Computed values

Within DFT-HSE06, NiNp3O10 (space group P-1) is found to have a computed least direct gap of 2.93 eV.
Within r2SCAN+rVV10, Zn5In2Te8 (space group I-4m2) is found to have a computed least direct gap of 1.11 eV and a computed band gap with spin-orbit coupling of 0.89 eV.
Hg2In2ZrCl6 (space group C2/m) was studied in DFT-HSE06, where its computed least direct gap equals 1.38 eV, its computed band gap with spin-orbit coupling equals 1.32 eV and its computed least direct gap with spin-orbit coupling equals 1.32 eV.
Na2CuHgBr6 (space group P1) was studied in DFT-HSE06, where its computed least direct gap equals 2.05 eV and its computed band gap with spin-orbit coupling equals 1.97 eV.
Within r2SCAN+rVV10, Cs2Ag2CaCl6 (space group C2/m) is found to have a computed least direct gap of 3.55 eV.
Within DFT-HSE06, SbP4O12 (space group P2_1) is found to have a computed least direct gap of 1.33 eV and a computed band gap with spin-orbit coupling of 1.26 eV.
Within DFT-r2SCAN, RbBeF3 (space group P2_12_12_1) is found to have a computed least direct gap of 7.77 eV.
KLiCe2Se4 (space group Cmcm) was studied in DFT-HSE06, where its computed least direct gap equals 2.53 eV.
InIrSe3 (space group R-3) was studied in DFT-HSE06, where its computed least direct gap equals 1.28 eV, its computed band gap with spin-orbit coupling equals 1.25 eV and its computed least direct gap with spin-orbit coupling equals 1.27 eV.
CsTiI2Cl (space group Cmcm) was studied in DFT-HSE06, where its computed least direct gap equals 2.73 eV and its computed band gap with spin-orbit coupling equals 2.65 eV.
Within DFT-HSE06, MgHg4Se5 (space group P3m1) is found to have a computed least direct gap of 0.22 eV, a computed band gap with spin-orbit coupling of 0.11 eV and a computed least direct gap with spin-orbit coupling of 0.11 eV.
Mg3Sb2 (space group R-3c) was studied in DFT-HSE06, where its computed least direct gap equals 0.38 eV, its computed band gap with spin-orbit coupling equals 0.27 eV and its computed least direct gap with spin-orbit coupling equals 0.27 eV. In the lab, Mg3Sb2 (P-3m1) shows a band gap of 0.82 eV (0 K).
Within DFT-HSE06, Rb2SrCuCl5 (space group Cmc2_1) is found to have a computed least direct gap of 3.98 eV and a computed band gap with spin-orbit coupling of 3.93 eV.
Li3Rh3GeO8 (space group R-3m) was studied in DFT-HSE06, where its computed least direct gap equals 3.26 eV and its computed band gap with spin-orbit coupling equals 3.26 eV.
Within DFT-HSE06, La2AtBr5 (space group Pm) is found to have a computed least direct gap of 3.89 eV, a computed band gap with spin-orbit coupling of 3.31 eV and a computed least direct gap with spin-orbit coupling of 3.31 eV.
Aurivillius-phase SrBi2Nb2O9 (space group Cmc2_1) was studied in DFT-HSE06, where its computed least direct gap equals 3.64 eV, its computed band gap with spin-orbit coupling equals 3.67 eV and its computed least direct gap with spin-orbit coupling equals 3.67 eV. In the lab, it shows a band gap of 3.43 eV (orthorhombic) and a band gap of 3.43 eV (powder, UV-visible absorption edge).
Within DFT-HSE06, WMoF6 (space group R-3) is found to have a computed least direct gap of 3.33 eV.
C10H8ClN3O2 (space group P-1) was studied in DFT-HSE06, where its computed least direct gap equals 2.66 eV and its computed band gap with spin-orbit coupling equals 2.60 eV.
Within DFT-HSE06, Cs3PtO4 (space group I4/mmm) is found to have a computed least direct gap of 2.08 eV.
Within DFT-HSE06, MnIn2HfO6 (space group R3) is found to have a computed least direct gap of 2.64 eV and a computed band gap with spin-orbit coupling of 2.63 eV.
Within DFT-HSE06, Sr2IrTaO6 (space group C2/m) is found to have a computed least direct gap of 3.16 eV, a computed band gap with spin-orbit coupling of 2.98 eV and a computed least direct gap with spin-orbit coupling of 3.06 eV.
Cs3SiF7 (space group P4/mbm) was studied in DFT-HSE06, where its computed least direct gap equals 7.89 eV and its computed band gap with spin-orbit coupling equals 7.88 eV.
C7H8ClNO3S (space group Cc) was studied in DFT-HSE06, where its computed least direct gap equals 5.16 eV and its computed band gap with spin-orbit coupling equals 5.10 eV.
Within r2SCAN+rVV10, C13H8AuN3S2 (space group C2) is found to have a computed least direct gap of 2.29 eV and a computed band gap with spin-orbit coupling of 2.29 eV.